Computed values

monoclinic cobalt monogermanide by DFT (r2SCAN) (remark: another defect is cheaper) -> minimum anti-site pair energy 1.90 eV
MgTiOsIr [F-43m], (210) facet by DFT (r2SCAN) -> work function Φ 4.26 eV
CaZnO2 [Pnma] by DFT (r2SCAN) -> formation energy from the elements -2.40 eV per atom
Li2CoN [P6/mmm] by DFT (r2SCAN) -> mass density 3.33 g/cm^3, formation energy with respect to competing phases 18 meV atom⁻¹, cohesive energy Ec 3.51 eV per atom, electronic DOS g(EF) 0.09 per eV per atom
BaBAsO5 [P3121] by DFT (r2SCAN) -> formation energy from the elements -2.38 eV per atom
Pb4Mg2Nb3SbO20 [Cm] by DFT (r2SCAN) -> formation energy from the elements -1.98 eV per atom
Nd8SiO4(AsO4)7 [I222] by DFT (r2SCAN) (remark: 4f moments left out; the magnetic order is undecided) -> net magnetization 0.02 μ_B/atom
Ag4MgCd8In3Se15I [Pm], (112) facet by DFT (r2SCAN) -> specific surface energy 0.38 J m-2
Co4GeAs3 [Pm] by DFT (r2SCAN) -> bulk modulus K 171 GPa
TlCu16Al15Te16S16 [P1] by B3LYP -> net magnetization 0.00 μ_B/atom
BiReO5 [P-1] by rev-vdW-DF2 -> net magnetization 0.00 μ_B/atom
CuMgWMoO8 [P-1] by DFT (r2SCAN) -> net magnetization 0.00 μ_B/atom
Zr5Te6 [P-3m1] by r2SCAN+rVV10 -> mass density 7.14 g/cm^3, formation energy with respect to competing phases 21 meV atom⁻¹, cohesive energy Ec 5.14 eV per atom, electronic DOS g(EF) 0.50 per eV per atom
Ba3HgMn4(SO4)8 [P1], (110) facet by r2SCAN+U -> specific surface energy 0.40 J m-2
Ba2ZnTeF4 [Pm] by DFT (r2SCAN) -> mean atomic volume 20.9 Å³ per atom
K2ZnHfSeS3 [Cm] by DFT (r2SCAN) -> formation energy from the elements -1.48 eV per atom
Li3N [P63/m], (10-10) surface by DFT (r2SCAN) -> work function Φ 2.19 eV
K3CuGeSi3 [Pmn21] by DFT (r2SCAN) -> mean atomic volume 28.3 Å³ per atom
MnRhTe4 [P2/c] by DFT (r2SCAN) (remark: the magnetic order is undecided) -> net magnetization 0.65 μ_B/atom
Rb2CrSe3 [C2/m] by r2SCAN+rVV10 -> bulk modulus K 18 GPa
SrPd7BrF15 [R3] by r2SCAN0 -> formation energy from the elements -1.89 eV per atom
molybdenum sulfide selenide (MoSeS) [P3m1] by an optimally tuned hybrid with spin-orbit coupling -> computed VBM–CBM gap 0.85 eV [experiment: MoSeS (Janus 1H monolayer, P3m1): optical gap = 1.75 eV (monolayer, 77 K, photoluminescence)]
Sc2Zr3In10Pb5 [F222] by DFT (r2SCAN) -> modulus of rigidity 30 GPa, Young's modulus E 80 GPa
TiSiSe [P4/nmm] by r2SCAN+rVV10 -> modulus of rigidity 67 GPa, Young's modulus E 163 GPa